DFT results

Within N12, MgBeZnSe₃ (space group P3m1, no. 156) (+3.6% [11̄00]/[0001] shear strain) is found to have a mean electronic relative permittivity of 5.841 and a long-wavelength refractive index (mean over directions) of 2.417.
Within GGA-PBEsol, SrAlGa4 (space group P6/mmm) is found to have a resistivity at 300 K of 17.8 μΩ cm.
MgO (space group Fm-3m) (-1% uniaxial strain along [001]) was studied in optPBE-vdW, where its volume equals 9.5 Å³/atom. In experiments on unstrained MgO (Fm-3m), the volume is 9.34 Å³/atom (diffraction).
B₂NAs (space group P4̄m2, no. 115) ([001] axis strained uniaxially by -0.8%) was studied in GFN1-xTB (tight binding), where its energy relative to the unstrained cell equals 0.648 meV/atom and its uniaxial stress, positive in tension equals -2.710 GPa.
V₂CuSi (space group P4/mmm, no. 123) (at the lattice parameters of V₂CuAl) was studied in GGA-PBEsol, where its resistivity times mean free path, ρλ (along c) equals 14.81 10⁻¹⁶ Ω m².
MnCo₅ (space group P6̄2m, no. 189) was studied in PET-OMat-S (machine-learned potential), where its volume equals 10.8 Å³/atom.
Within r²SCAN, LiCdInSe₃ (space group Cm, no. 8) is found to have a lattice constant a of 14.09 Å, a lattice constant b of 4.235 Å, a lattice constant c of 6.019 Å, a density of 4.812 g/cm³, a mean distance to the nearest neighbour of 2.557 Å and a β of the conventional cell of 115.2 °.
Within AM05, InGa₃As₂Bi₂ (space group Amm2, no. 38) (remark: doubtful: it includes the strain energy of another functional's geometry) is found to have a formation energy of -0.06 eV/atom.
Within GGA-PBEsol, GaWO₄F (space group P4/nmm, no. 129) is found to have a bulk modulus of 101 GPa.
CsAgSnCl₆ (space group P312, no. 149) was studied in LDA, where its calculated smallest direct gap equals 1.890 eV.
Within GGA-PBEsol, SrMgAg2Zn2 (space group P-3m1) is found to have a resistivity at 300 K of 10.1 μΩ cm.
Within HSE, TaNbCo2Si2 (space group P-4m2) is found to have a lattice constant a of 3.938 Å, a lattice constant c of 5.570 Å, a density of 8.608 g/cm³, a mean distance to the nearest neighbour of 2.411 Å and a mean distance from Si to its 4 nearest neighbours of 2.412 Å.
Rb₂MgSiTe₄ (space group I4̄2m, no. 121) was studied in r²SCAN (remark: doubtful), where its hole mass (harmonic mean over directions) equals 1.137 m_e.
Within r²SCAN+SOC, Au₂InSn₇ (space group P1, no. 1) (remark: doubtful: it includes the strain energy of another functional's geometry) is found to have a formation energy of -0.01 eV/atom.
Cs₅AuO₂Te (space group P4/mmm, no. 123) was studied in GGA-PBEsol, where its bulk modulus equals 21 GPa.
Within r²SCAN, Mg3Zn2Se5 (space group I-4m2) is found to have a static dielectric constant of 7.8.